crystal & space group & system & functional & remark & volume per atom [Å^3/atom] & measured \\
\hline
Cd$_3$MgS$_4$ & P3m1 & -1.5% strain applied along the [0001] axis & HSEsol & - & 24 & - \\
Ga$_2$In$_2$PAs$_3$ & P3m1 & - & r2SCAN+D3(BJ)-ATM & - & 25 & - \\
γ-Ca2SiO4 & Pnma & - & DFT-PBEsol & - & 14 & volume 13.72 Å³/atom (diffraction) \\
Al$_2$CuAg$_3$ & P3m1 & - & AM05 & - & 16 & - \\
wolframite-type scandium orthotantalate & - & -1% strain applied along the [010] axis & DFT (r2SCAN) & - & 12 & - \\
Mo$_6$Ti & R-3m & - & GAM & - & 16 & - \\
RbNaSeO$_4$ & I-4 & - & DFT-PBEsol & - & 22 & - \\
BiO2 & C2/c & - & hybrid DFT (HSE06) & - & 15 & volume 13.98 Å³/atom (diffraction) \\
MoSi2-type PdTi$_2$ & I4/mmm & ε$_{biax}$ = -4.5% in the (100) plane & r2SCAN+D3(BJ) & - & 15 & unstrained PdTi2 (I4/mmm): volume 16.00 Å³/atom (diffraction) \\
SnHg$_2$Te$_2$Se$_2$ & P2 & under an applied pressure of 6 GPa & DFT-PBEsol & - & 27 & - \\
GaCuI$_4$ & I-4 & - & DFT (r2SCAN) & - & 38 & volume 35.91 Å³/atom (diffraction) \\
PtPdTe$_2$ & C2/m & - & hybrid DFT (HSE06) & - & 22 & - \\
Mg2Cd2HgTe5 & Imm2 & - & r2SCAN+SOC & - & 35 & - \\
GaSrN & P4/nmm & -1% strain applied along the [100] axis & DFT (r2SCAN) & - & 19 & - \\
IrCdRbBr$_4$Cl$_2$ & C2 & ε$_{biax}$ = +2.4% in the (100) plane & DFT-PBEsol & - & 33 & - \\
Cu$_2$Pt$_3$ & R-3m & - & HSEsol & - & 14 & - \\
Zr2NbMo5 & C2/m & - & hybrid DFT (HSE06) & - & 17 & - \\
In$_4$N$_3$As & Pmm2 & - & PET-OMAD-S (machine-learned potential) & - & 18 & - \\
Zn$_2$Mg$_2$S$_3$Te & P3m1 & - & DFT-PBEsol & - & 23 & - \\
Tl2Pb2S3 & C2/m & - & r2SCAN+rVV10+SOC & - & 28 & - \\
Bi$_4$CaSrO$_8$ & Cm & - & rVV10 & - & 18 & - \\
cubic GaFeMn$_2$ & - & - & HSE12 & doubtful & 16 & - \\
AlGa$_2$As$_3$ & I-4m2 & under an applied pressure of 1 GPa & BEEF-vdW & - & 24 & - \\
Sc2AsTe & R-3m & - & TM & - & 22 & - \\